First-principles data

HfNbSe2Te2 (space group P-3m1, No. 164) / r²SCAN+rVV10 / min. optical phonon freq. at Γ (imag. as negative): 22.53 1/cm
Ta5W (space group P4/mmm) / DFT (r2SCAN) / volume per atom: 18 Å³/atom
MgTiTa (space group P4/nmm, No. 129) / SG4 / density of electronic states g(E) within roughly 0.2 eV on either side of the Fermi level: 0.930 states/eV per atom
InAl4PAs4 (space group R3m, No. 160), +3% biaxial strain in the (0001) plane, other dimensions held / PET-OMat-S+D3(BJ) (machine-learned potential) / strain energy: 20.99 meV per atom / direction-averaged in-plane stress σ_ip (positive for tension): 4.511 GPa
Zn4S2SeTe (space group Pm, No. 6), +1.6% uniaxial strain along [100] / DFT (PBEsol) / strain energy: 1.897 meV per atom / uniaxial stress (tension positive): 1.732 GPa
MgZn3Si4O12 (space group C2, No. 5) / DFT (PBEsol) / ΔE_f: -2.4 eV atom⁻¹
HgZnSe2 (space group I-42d), on the lattice of CdZnSe2 / hybrid DFT (HSE06) / calculated E_g (direct): 0.964 eV
KTaO3 (space group Pm-3m, No. 221), -1% uniaxial strain along [111] / hybrid DFT (HSE06) / calculated E_g (direct): 4.107 eV / strain energy: 1.183 meV per atom / uniaxial stress (tension positive): -2.840 GPa; vs experiment: unstrained KTaO3 (Pm-3m): smallest direct gap = 4.15 eV (295 K, spectroscopic ellipsometry)
MgCd2Sn2Se5 (space group R3m) / optB86b-vdW / calculated band gap: 0.0 eV
NbIrCo2 (space group P4/mmm, No. 123), -0.8% biaxial strain in the (110) plane / DFT (LDA) / density of electronic states g(E) within roughly 0.2 eV on either side of the Fermi level: 0.856 states/eV per atom / average Fermi velocity: 3.190 10⁵ m/s / strain energy: 3.125 meV per atom / direction-averaged in-plane stress σ_ip (positive for tension): -4.882 GPa
ordered Mg0.5Zn0.5O (space group P-4m2, No. 115) / DFT (LDA) / incompressibility: 145 GPa
GaAl3AsSb3 (space group Amm2, No. 38), at 2 GPa / DFT (r2SCAN) / calculated band gap: 0.3 eV
ordered Zr0.75Ti0.25Se2 (space group R-3m, No. 166) / rVV10 / C44: 2.82 GPa / ν (Hill average): 0.320
BaCaAu2P2 (space group P-3m1, No. 164) / DFT (r2SCAN) / theoretical density: 7.577 g cm⁻³ / mean nearest-neighbour (NN) spacing: 2.760 Å / a-axis lattice constant: 4.345 Å / unit-cell edge length c: 8.489 Å / average P-site bond length (3 nearest neighbors): 2.510 Å
GeSi5 (space group Imm2, No. 44), +3% uniaxial strain along [001], other dimensions held / hybrid DFT (HSE06) / calculated band gap: 1.0 eV
ordered La2Se1.5S1.5 (space group Pmc2_1, No. 26) / hybrid DFT (HSE06) / volume per atom: 27 Å³/atom
BaSrAl2Ga2O8 (space group P-3, No. 147), +1% biaxial strain in the (0001) plane / DFT (PBEsol) / min. optical phonon freq. at Γ (imag. as negative): 40.33 1/cm / average ε_∞: 3.324 / static refractive index n(0) averaged over directions: 1.823 / double refraction (n_e − n_o): -0.057
Cs5F4I (space group C2/m) / r²SCAN+D4 / min. optical phonon freq. at Γ (imag. as negative): 28.29 1/cm / average ε_∞: 2.400 / static refractive index n(0) averaged over directions: 1.549
ordered In0.75Ga0.25Sb (space group P-4m2, No. 115) / hybrid DFT (HSE06) / calculated band gap: 0.3 eV
Sc3InYN5 (space group R3m, No. 160) / DFT (PBEsol) / incompressibility: 196 GPa
In2TaAlB8 (space group P6/mmm, No. 191) / AM05 / volume per atom: 11 Å³/atom
TiCuAl2 (space group Fm-3m, No. 225) / PET-OMat-S (machine-learned potential) / volume per atom: 15 Å³/atom
GeSn3O8 (space group Pmmm) / hybrid DFT (HSE06) / calculated E_g (direct): 2.720 eV
YIrP2 (space group I-4m2, No. 119) / TM / calculated band gap: 0.0 eV